B2 CoAl, (110) face, 3.9 Å slab by LDA → surface energy γ 2.66 J m⁻²
Zn3Sb2P4 [No. 215] by SevenNet-0 (machine-learned potential) → E_f 0.15 eV per atom
MgPb [Pmma], (100) surface, 16.0 Å film by r2SCAN+rVV10 → electron work function 3.82 eV
AgP2BiSe6 [No. 148], atomically thin sheet, 3-layer by PET-OMat-S+D3(BJ) (machine-learned potential) → cleavage energy Ecl 0.35 J m⁻²
Al4P2S3 [No. 187] by vdW-DF-cx (remark: doubtful: it includes the strain energy of another functional's geometry) → E_f -0.60 eV per atom
PbGe2Si9C12 [No. 156] by GFN1-xTB (tight binding) → aggregate shear-wave velocity VS 5.302 km/s, θD from elastic constants 768.3 K
orthorhombic SiS2, P atom occupying a S lattice site, substitution level 1/24 by PBE+D3(BJ) → cell length a 5.272 Å, cell parameter along the b axis 9.709 Å, lattice parameter c 5.526 Å, mean distance between the dopant and its 2 nearest neighbours 2.236 Å, per-atom volume change ΔV/V0 -0.412 %
In3Ga2As5 [No. 44] by r2SCAN (remark: doubtful: it includes the strain energy of another functional's geometry) → E_f -0.40 eV per atom
Fe2RuPb [No. 225], (110) face, 4.3 Å slab by SevenNet-0 (machine-learned potential) → surface energy γ 0.51 J m⁻²
In2Ga2P2SbAs [No. 8] by PET-OMAD-S+D3(BJ) (machine-learned potential) → bulk modulus K 63 GPa
Sn2SiGe3 [No. 44], (100) face, H-terminated 8.3 Å slab by PBE → CBM depth below vacuum 3.93 eV
ZrTiS2Se2 [No. 164], neutral vacant S site, 24-atom simulation cell, with respect to the elemental phases by PBE+D3(BJ) → ΔEf 3.84 eV
Mo2S3Se [No. 44], Fe atom occupying a Mo lattice site (next to 2 S and 4 Se), substitution level 1/8 by PBEsol → M_tot per cell 0.000 Bohr magnetons, maximum local spin moment 0.000 Bohr magnetons
CdZnSSe [No. 156], (11-20) face, 4.1 Å slab by PBE0@PBE → calculated smallest valence-to-conduction band gap at the same k-point 4.172 eV; vs expt.: Cd0.5Zn0.5S0.5Se0.5 (wurtzite, P63mc): band gap = 2.45 eV (film, 300 K, optical transmission)
GaAlSeS [No. 156], Ge atom occupying a Ga lattice site (next to 1 Ga and 3 S), substitution level 1/8 by HSE06 → calculated widest DOS gap near the Fermi level EF 0.702 eV, calculated energy gap between occupied and unoccupied states 0.000 eV
B1 ScS, (110) face, 5.5 Å slab by PBEsol → electron work function 2.93 eV
AlTaN2O [No. 9], (010) face, 9.2 Å slab by r2SCAN (remark: doubtful: it includes the strain energy of another functional's geometry) → surface energy γ 1.72 J m⁻²
fcc Ag, (001) face, 4.0 Å slab by r2SCAN → electron work function 4.41 eV; vs expt.: work function = 4.64 eV (fcc, single crystal, (001) face)
BiSb3Te4Se2, atomically thin sheet by LDA (remark: doubtful: it includes the strain energy of another functional's geometry) → enthalpy of mixing from the two-dimensional end members Bi2Te2Se and Sb2Te2Se of the same structure type 5.011 meV atom⁻¹
CoNiSi2 [No. 4], (001) face, 4.4 Å slab by vdW-DF2 → electron work function 4.74 eV
C [R-3], (10-11) surface, 7.1 Å film, hydrogen-capped by HSE06@PBE → calculated smallest valence-to-conduction band gap at the same k-point 5.132 eV; vs expt.: bulk C (Fd-3m): smallest direct gap = 7.3 eV (ultraviolet reflectance with Kramers-Kronig analysis)
PdNiGeSi [No. 26], (010) face, 18.2 Å slab by PBE → mean nearest-neighbor separation 2.373 Å, slab thickness d between the centres of the outermost atoms 16.84 Å, shortest interatomic distance 2.333 Å
Ta3N5 [Cmcm], (001) surface, 20.7 Å film by PET-OMat-S (machine-learned potential) → surface energy γ 1.64 J m⁻²
SbAsP2 [No. 1], atomically thin sheet, 3-layer by PBE+D3(BJ) (remark: doubtful) → electron work function 3.67 eV
Cd2TiSnO6 [No. 146], neutral vacant Cd site (site 1 of 2), 40-atom simulation cell, with respect to the elemental phases by PBEsol → ΔEf 5.29 eV
Fe4Ni [No. 69], (010) face, 6.0 Å slab by PBEsol → electron work function 4.61 eV
AgHF2 [R-3m], (10-10) surface, 5.6 Å film by PBE+D4 (remark: doubtful: it includes the strain energy of another functional's geometry) → surface energy γ 0.34 J m⁻²
Ti3Zn3N [No. 227] by PBEsol → DOS near EF (about ±0.4 eV) 0.710 states/eV per atom
ZrTaC2 [No. 123], (110) face, 6.9 Å slab by MACE-MPA-0 (machine-learned potential) → surface energy γ 1.98 J m⁻²
CsKSnCl6 [No. 216], (110) face, 7.4 Å slab by PBE → calculated smallest valence-to-conduction band gap at the same k-point 2.688 eV
GeBi2Te4 [No. 160] by LDA → c13 28.52 GPa, c33 54.83 GPa, c44 37.49 GPa, isotropic Poisson ratio (VRH) 0.236
Cu4Zn [I4/m], (110) surface, 4.1 Å film by PBEsol → calculated band gap Eg 0.00 eV